crystal	space group	case	functional	remark	V/N [Å^3/atom]	experiment
rhombohedral Eu2OTe	R-3m	ε_[11-20] = +2.4%, uniaxial	DFT (PBE)	-	24	-
cubic PbSc3C	Pm-3m	biaxially strained by -0.75% in the (001) plane	DFT (PBE)	-	19	-
wurtzite CdTe	-	biaxially strained by +0.5% in the (0001) plane	SevenNet-0 (machine-learned potential)	-	37	unstrained CdTe (F-43m): volume 34.01 Å³/atom (diffraction)
monoclinic V2O5	P2/m	pressurized to 5 GPa	PBE+U	-	13	V2O5 (Pmmn) at ambient pressure: volume 12.65 Å³/atom (diffraction)
rhombohedral ordered Ge0.7Si0.3	R3m	ε_[11-20] = -1%, uniaxial	DFT (PBEsol)	-	22	-
monoclinic GeSi2N4	P2_1/m	biaxially strained by -1% in the (001) plane	GFN1-xTB (tight binding)	-	12	-
rhombohedral Al2NP	R3m	biaxially strained by -0.75% in the (0001) plane	DFT (PBE)	-	15	-
NbTaN2	P-3m1	-	PET-OMat-S (machine-learned potential)	-	11	-
rhombohedral CdK2Se2O6	R-3m	biaxially strained by +0.5% in the (0001) plane	PET-OMat-S (machine-learned potential)	-	17	unstrained CdK2Se2O6 (R-3m): volume 16.14 Å³/atom (298 K, diffraction)
tetragonal SnS2	I-42d	-	SevenNet-0 (machine-learned potential)	doubtful: it relaxed to a cell whose proportions differ from the given one's by over 8%	31	-
tetragonal ordered MgS0.5Se0.5	P4/mmm	ε_[110] = -1.5%, uniaxial	DFT (PBE)	-	20	-
orthorhombic MgCaF4	Cmmm	ε_[100] = +2.4%, uniaxial	MACE-MPA-0 (machine-learned potential)	-	14	-
KCo2Zn9	P6/mmm	at 6 GPa	AM05	-	14	-
monoclinic Nb5Zr	P2/m	ε_[010] = +1.5%, uniaxial	MACE-MPA-0 (machine-learned potential)	-	19	-
monoclinic ordered AlP0.5As0.25Sb0.25	Cm	-	PET-OMAD-S (machine-learned potential)	-	23	-
CO2	P43212	-	DFT (PBE)	-	8	CO2 (Pa-3): volume 14.82 Å³/atom (150 K, diffraction)